Computed values

Stillinger-Weber (force field) run on Hg2Zn2Se2TeS (P3m1, No. 156), periodic 2/2 multilayer finished: cell volume per atom = 25.8 Å^3/atom
DFT (PBE) run on Ru2Ni2GeSi3 (Pm, No. 6) finished: mass per unit volume = 7.437 g/cm3, average nearest-neighbour interatomic distance = 2.367 Å, unit-cell edge length a = 5.637 Å, b = 3.070 Å, cell parameter along the c axis = 6.146 Å, angle between the a and c axes of the conventional cell = 90.25 degrees
MACE-MPA-0 (machine-learned potential) run on WMoP2As2 (Cm, No. 8) finished: cell volume per atom = 15.9 Å^3/atom
DFT (PBEsol) run on La2MnCoSiGe (Pmm2, No. 25), periodic 1/1 multilayer finished: cell volume per atom = 19.6 Å^3/atom
DFT-LDA run on WSeTe, 2D sheet finished: computed bandgap energy = 1.43 eV
HSE06@PBE run on Mo2W2S4Se3Te (Pm, No. 6), periodic 2/2 multilayer finished: computed bandgap energy = 1.04 eV
r2SCAN meta-GGA run on RuPtNi2Ge4 (Pm, No. 6) (remark: doubtful: it includes the strain energy of another functional's geometry) finished: formation energy = -0.33 eV atom⁻¹
r2SCAN meta-GGA run on Bi2Se2Te, 2D sheet, 2L, θ = 180°, Se atop Se finished: computed bandgap energy = 1.30 eV
DFT (PBEsol) run on Fe3Ni (P4/mmm, No. 123) finished: net magnetization = 2.08 μB per atom
MACE-MPA-0 (machine-learned potential) run on GaAlNAs (P3m1, No. 156) finished: cell volume per atom = 16.7 Å^3/atom
r2SCAN meta-GGA run on In4AsPSb2 (Pc, No. 7), periodic 2/2 multilayer finished: avg. distance from As to its 4 NNs = 2.699 Å, avg. distance from P to its 4 NNs = 2.621 Å
PET-MAD-S 1.6 (machine-learned potential) run on YNbN2Se (P-6m2, No. 187) finished: bulk modulus K = 148 GPa
PET-MAD-S 1.6 (machine-learned potential) run on CaLa (P4/nmm, No. 129), periodic 2/2 multilayer finished: cell volume per atom = 39.2 Å^3/atom
DFT (PBEsol) run on HCdOCl (P63mc, No. 186) (remark: doubtful: it includes the strain energy of another functional's geometry) finished: formation energy = -1.15 eV atom⁻¹ [measured: formation enthalpy = -498 kJ/mol (powder, 298 K, observed value from the National Bureau of Standards thermochemical tables)]
DFT (PBEsol) run on SnPbGeSi (P-4m2, No. 115), periodic 2/2 multilayer finished: cell volume per atom = 29.0 Å^3/atom
DFT (PBEsol) run on Ge2SiCAs4O2 (P1), 2 + 2 superlattice finished: formation energy = -0.23 eV atom⁻¹
MACE-MPA-0 (machine-learned potential) run on SrBaHfSnO6 (P4mm), 1 + 1 superlattice finished: cell volume per atom = 14.4 Å^3/atom
DFT-LDA run on TaNbW2Mo2 (Aem2, No. 39), periodic 2/2 multilayer finished: avg. distance from Nb to its 8 NNs = 2.754 Å
WC run on MgCd3Se4 (P-43m) finished: electron effective mass = 0.08 mₑ
HSE06 hybrid DFT run on NiClBr, 2D sheet, double layer, interlayer rotation 180°, Cl at the Ni top site (remark: doubtful) finished: VBM depth below vacuum = 6.82 eV
r2SCAN meta-GGA run on Bi2SeTe2, 2D sheet, 2L, parallel, top-layer Te over bottom-layer Se (remark: doubtful) finished: electron affinity = 5.20 eV
WC run on Si3CSn2 (Cm, No. 8) finished: DOS within ~0.4 eV of E_F = 0.388 states/eV per atom
DFT (PBEsol) run on MnFeC2O6 (R-3, No. 148), periodic 1/1 multilayer (remark: not the ground state) finished: bulk modulus K = 118 GPa
rVV10 run on GeGaSbTe4, 2D sheet finished: unit-cell edge length a = 4.146 Å, average nearest-neighbour interatomic distance = 2.904 Å, z_max − z_min of the atomic positions = 11.14 Å
r2SCAN meta-GGA run on TiNbCo2Pt2Al2 (Pmmm, No. 47), periodic 2/2 multilayer finished: mass per unit volume = 10.41 g/cm3, average nearest-neighbour interatomic distance = 2.627 Å, unit-cell edge length a = 3.643 Å, b = 3.786 Å, cell parameter along the c axis = 16.25 Å, avg. distance from Ti to its 12 NNs = 2.695 Å
DFT (PBE) run on WAs (P63mc, No. 186) finished: DOS within ~0.4 eV of E_F = 0.954 states/eV per atom
DFT-LDA run on TaS2, 2D sheet finished: work function Φ = 5.28 eV
HSE06 hybrid DFT run on LiScSeS (P3m1, No. 156), periodic 4/4 multilayer finished: computed bandgap energy = 1.68 eV
DFT-LDA run on RuCoZnSi (F-43m, No. 216) finished: DOS within ~0.4 eV of E_F = 0.443 states/eV per atom
r2SCAN meta-GGA run on Mg2Cu2SnSb (P-4m2, No. 115), periodic 1/1 multilayer finished: cell volume per atom = 19.6 Å^3/atom
PBE+D3(BJ) run on AlBNP (P-6m2, No. 187) finished: formation energy = -0.45 eV atom⁻¹
DFT (PBEsol) run on VMoN2 (P-6m2) finished: computed bandgap energy = 0.00 eV